| Compound | Symmetry | System | Theory | Remark | Result | experiment |
|---|---|---|---|---|---|---|
| rhombohedral Ni5Li | R32, No. 155 | - | RPA@PBEsol | doubtful: it includes the strain energy of another functional's geometry | energy per atom referenced to the P-62m structure -6.57 meV/atom | - |
| Sn2WMoS8 | P3m1 | - | DFT (LDA) | doubtful: it includes the strain energy of another functional's geometry | formation energy from the elements -0.52 eV atom⁻¹ | - |
| monoclinic MnBaSb2O8 | C2/m, No. 12 | two-up, one-down spin sequence | DFT-r2SCAN | - | maximum spin magnetic moment on a single atom 2.790 μB; ΔE vs. the calculation with initially parallel spins -4.882 meV per Mn atom | - |
| C6H3Cl2NO2 | P21/m | - | rVV10 | - | electron effective mass 2.47 m_e | - |
| half-Heusler TiNiSn | F-43m | - | DFT-PBEsol | - | mean atomic volume 16.8 Å^3/atom | volume 17.44 Å³/atom (diffraction) |
| monoclinic Cu2Si2PBi3 | C2, No. 5 | - | DFT-HSE06 | - | theoretical band gap 0.00 eV | - |
| rhombohedral Cd2Hg3Se5 | R-3m, No. 166 | - | DFT (LDA) | doubtful: the average over energy may be far from the value at the Fermi level itself, and can even change the other way | density of electronic states g(E) within roughly 0.2 eV on either side of the Fermi level 0.430 states/eV per atom | - |
| tetragonal Bi2OTe2 | P4/nmm, No. 129 | 2 GPa | rev-vdW-DF2 | - | theoretical smallest valence-to-conduction band gap at the same k-point 0.683 eV | - |
| V2Sn2S3Se5 | P3m1 | spins alternating (10-10) planes | DFT (LDA) | - | density of electronic states g(E) within roughly 0.4 eV on either side of the Fermi level 0.588 states/eV per atom; maximum spin magnetic moment on a single atom 1.101 μB | - |
| tetragonal SnInPd | P4mm, No. 99 | 4 GPa | SCAN | doubtful | density of electronic states g(E) within roughly 0.2 eV on either side of the Fermi level 0.414 states/eV per atom | - |
| orthorhombic Lu2S3 (lutetium sulfide) | Fddd, No. 70 | - | DFT-r2SCAN | - | strong-absorption onset (α = 10 μm⁻¹) 3.047 eV; power reflection coefficient at 589 nm 21.05 %; 589 nm refractive index 2.695; extinction coefficient at 589 nm 0.000; 193 nm refractive index 2.459 | - |
| cubic CdBaNaSb | F-43m, No. 216 | - | DFT-HSE06 | - | formation energy from the elements -0.60 eV atom⁻¹ | - |
| In2TiF6 | P-3m1 | +2.4% uniaxial strain along [1-100], other dimensions held | N12-SX | - | theoretical band gap 3.58 eV | - |
| BaHgAsF | P4/nmm | at 3 GPa | DFT-r2SCAN | doubtful | unit-cell edge length c 9.010 Å | - |
| tetragonal ZnRu3Si2 | P4/mmm, No. 123 | 6 GPa | DFT-PBEsol | - | mean atomic volume 12.3 Å^3/atom | - |
| trigonal Al6NP4As | P3m1, No. 156 | 8 GPa | DFT-r2SCAN | - | mean atomic volume 17.7 Å^3/atom | - |
| tetragonal Al5TaTi4 | P4/mmm, No. 123 | - | DFT (LDA) | - | mean atomic volume 15.5 Å^3/atom | - |
| monoclinic AlGaInSb3 | Cm, No. 8 | - | DFT-HSE06 | - | density of electronic states g(E) within roughly 0.4 eV on either side of the Fermi level 0.365 states/eV per atom | - |
| cubic CuPdPtFe | F-43m, No. 216 | - | MACE-MPA-0 (machine-learned potential) | without LO-TO splitting | highest-frequency Γ mode without LO–TO splitting 196 1/cm | - |
| GeSeTe | - | sheet | DFT-r2SCAN | - | lowest zone-center optical phonon frequency (negative if imaginary) 62.85 1/cm | - |
| monoclinic Fe2YLaCSi2 | Cm, No. 8 | under uniaxial strain of -2.4% in the [010] direction | SevenNet-0 (machine-learned potential) | - | mean atomic volume 16.5 Å^3/atom | - |
| tetragonal CoRh7 | I4/mmm, No. 139 | - | r2SCAN-L | - | theoretical band gap 0.00 eV | - |
| rhombohedral Sn4Ti6Zr | R-3m, No. 166 | -2% isotropic strain within the (0001) plane | DFT (LDA) | - | density of electronic states g(E) within roughly 0.4 eV on either side of the Fermi level 1.035 states/eV per atom | - |
| Ba2Mg3Sb2O2 | I4/mmm | - | PET-OMat-S (machine-learned potential) | - | mean atomic volume 23.3 Å^3/atom | - |